* WTiMo₂Te₈ (Cm), arsenic-on-tellurium substitution (site 2 of 4), 1 in every 16 substituted: rVV10 cell length a 7.266 Å, length of lattice vector b 27.97 Å, c lattice constant 3.624 Å, average distance from the dopant site to its 3 nearest neighbors 2.542 Å, relative change in volume per atom -0.978 %
* B11 TiCu: GGA-PBEsol cell length a 3.082 Å, c lattice constant 5.843 Å, mass density 6.668 g/cc, average nearest-neighbor distance 2.569 Å, minimum nearest-neighbour distance 2.529 Å [experimental value: a = 3.12, c = 5.92 Å (B11); TiCu (amorphous): density 6.25 g/cm³]
* CuCrF₄ (Cmmm): GGA-PBE cell length a 6.747 Å, length of lattice vector b 7.336 Å, c lattice constant 3.105 Å, mass density 4.139 g/cc, average nearest-neighbor distance 1.988 Å, minimum nearest-neighbour distance 1.942 Å
* GeSi14C (P3m1), Sn substituting for Ge, 1 in 4: GGA-PBEsol cell length a 3.759 Å, c lattice constant 24.98 Å, average distance from the dopant site to its 4 nearest neighbors 2.490 Å, relative change in volume per atom 0.790 %
* Ti2CN (R-3m): LDA cell length a 2.980 Å, c lattice constant 14.63 Å, mass density 5.388 g/cc, average nearest-neighbor distance 2.108 Å, minimum nearest-neighbour distance 2.106 Å
* HfTaSi (Fmmm), niobium-on-tantalum substitution, Nb doping level: 25%: GGA-PBE cell length a 5.165 Å, length of lattice vector b 8.819 Å, c lattice constant 9.129 Å, average distance from the dopant site to its 15 nearest neighbors 3.097 Å, relative change in volume per atom 0.251 %
* VSeTe (P6̄m2): PBE+D3(BJ) cell length a 3.402 Å, c lattice constant 12.77 Å
* Ta3Nb3AsP5 (Cm): GGA-PBEsol cell length a 11.82 Å, length of lattice vector b 3.339 Å, c lattice constant 9.989 Å, mass density 9.227 g/cc, average nearest-neighbor distance 2.517 Å, β angle of the conventional unit cell 106.4 deg
* FePtNi2 (P-6m2): GGA-PBE cell length a 2.637 Å, c lattice constant 8.385 Å, mass density 12.11 g/cc, average nearest-neighbor distance 2.522 Å, minimum nearest-neighbour distance 2.484 Å
* marcasite-type RuAs₂ (Pnnm): GGA-PBEsol cell length a 5.431 Å, length of lattice vector b 6.171 Å, c lattice constant 2.967 Å, mass density 8.380 g/cc, average nearest-neighbor distance 2.435 Å, minimum nearest-neighbour distance 2.435 Å [experimental value: a = 5.41, b = 6.17 Å (on the paper's own axes), density 8.364 g/cm³ (loellingite, 298 K)]
* MgCuZnO₃ (P3m1): GGA-PBEsol cell length a 3.213 Å, c lattice constant 7.776 Å, mass density 4.807 g/cc, average nearest-neighbor distance 1.949 Å, minimum nearest-neighbour distance 1.941 Å
* Ga₅P₂As₃ (R3m): GGA-PBE cell length a 3.996 Å, c lattice constant 48.94 Å, mass density 4.676 g/cc, average nearest-neighbor distance 2.429 Å, minimum nearest-neighbour distance 2.388 Å
* Ta₃Nb₄VN₈ (Cm): r²SCAN cell length a 16.23 Å, length of lattice vector b 2.927 Å, c lattice constant 7.626 Å, mass density 10.58 g/cc, average nearest-neighbor distance 2.187 Å, β angle of the conventional unit cell 111.0 deg
* W₃MoGeSi₇ (Amm2): GGA-PBE cell length a 3.242 Å, length of lattice vector b 6.485 Å, c lattice constant 15.84 Å
* InPb, (010) film, about 10 Å thick ({110} on the underlying cubic axes): GGA-PBEsol cell length a 5.821 Å, length of lattice vector b 5.928 Å, average nearest-neighbor distance 3.229 Å, thickness d from the bottommost to the topmost atom 8.291 Å
* Re₂MoO₉ (Cmmm): GGA-PBEsol cell length a 7.343 Å, length of lattice vector b 12.78 Å, c lattice constant 3.773 Å
* Sb4Se3Te3 (P2/m): r2SCAN+rVV10 cell length a 7.141 Å, length of lattice vector b 4.163 Å, c lattice constant 10.35 Å, mass density 6.090 g/cc, average nearest-neighbor distance 2.873 Å, β angle of the conventional unit cell 101.3 deg
* W₂MoSi₆ (C2/m), nickel-on-silicon substitution (next to 2 Mo, 5 Si and 3 W), 1 in every 30 substituted: r²SCAN cell length a 8.482 Å, length of lattice vector b 3.196 Å, c lattice constant 9.596 Å, average distance from the dopant site to its 10 nearest neighbors 2.579 Å, relative change in volume per atom -0.089 %
* HfTiV2O8 (P2): GGA-PBE cell length a 5.430 Å, length of lattice vector b 5.442 Å, c lattice constant 5.566 Å, mass density 5.273 g/cc, average nearest-neighbor distance 1.933 Å, β angle of the conventional unit cell 119.1 deg
* Cu4TiS4 (I-42m): GGA-PBE cell length a 5.466 Å, c lattice constant 10.68 Å, mass density 4.478 g/cc, average nearest-neighbor distance 2.326 Å, minimum nearest-neighbour distance 2.310 Å
* GaAlPSb (P3m1), zinc-on-gallium substitution, 1 in every 9 substituted: GGA-PBE cell length a 4.099 Å, c lattice constant 6.859 Å, average distance from the dopant site to its 4 nearest neighbors 2.530 Å, relative change in volume per atom -0.597 %
* tetragonal LaOCl (P4/nmm): GGA-PBE cell length a 4.132 Å, c lattice constant 6.995 Å, mass density 5.293 g/cc, average nearest-neighbor distance 2.664 Å, minimum nearest-neighbour distance 2.396 Å [experimental value: a = 4.109, c = 6.865 Å (PbFCl type), density 5.41 g/cm³ (PbFCl type, X-ray density from lattice constants, X-ray diffraction)]
* Nb2CP (P63/mmc): r²SCAN cell length a 3.304 Å, c lattice constant 11.54 Å [experimental value: a = 3.287, c = 11.553 Å (293 K, powder XRD)]
* HfTiN₂ (P4/mmm): GGA-PBE cell length a 3.127 Å, c lattice constant 4.414 Å
* BaFe₂TiO₆ (R3), niobium-on-titanium substitution, 1 in every 4 substituted: GGA-PBE cell length a 5.410 Å, c lattice constant 14.59 Å, average distance from the dopant site to its 6 nearest neighbors 2.021 Å, relative change in volume per atom 1.653 %
* EuCoPdAl9 (P-6m2): GGA-PBEsol cell length a 7.956 Å, c lattice constant 3.878 Å
* tetradymite-type Sb₂SeTe₂, chlorine-on-selenium substitution, at a (0001) biaxial strain of -0.8% (ordered structure's axes), site fraction 1/7: PBE+D3(BJ) cell length a 4.153 Å, c lattice constant 29.54 Å, average distance from the dopant site to its 6 nearest neighbors 3.073 Å, relative change in volume per atom -0.003 %
* HfTa₂C₃ (I4/mmm), zirconium-on-hafnium substitution, 1 in every 5 substituted: r²SCAN cell length a 3.199 Å, c lattice constant 13.55 Å, average distance from the dopant site to its 6 nearest neighbors 2.288 Å, relative change in volume per atom 0.326 %
* wurtzite MgS (P6₃mc), ε_biaxial = +1.6%, strain plane (0001): GGA-PBEsol cell length a 4.090 Å, c lattice constant 6.291 Å
* Pb₃Sn₃S₅Se (Cm), lithium-on-tin substitution (next to 4 S and 2 Se), Li doping level: 16.7%: r²SCAN cell length a 13.78 Å, length of lattice vector b 4.201 Å, c lattice constant 11.86 Å, average distance from the dopant site to its 6 nearest neighbors 2.893 Å, relative change in volume per atom -5.475 %
* LiHS (Ama2), zinc-on-lithium substitution, 1 in every 16 substituted: GGA-PBEsol cell length a 6.131 Å, length of lattice vector b 5.433 Å, c lattice constant 5.397 Å, average distance from the dopant site to its 4 nearest neighbors 2.344 Å, relative change in volume per atom -1.508 %
* CdZnO2 (R3m): GGA-PBE cell length a 3.421 Å, c lattice constant 17.21 Å, mass density 5.991 g/cc, average nearest-neighbor distance 2.046 Å, minimum nearest-neighbour distance 1.964 Å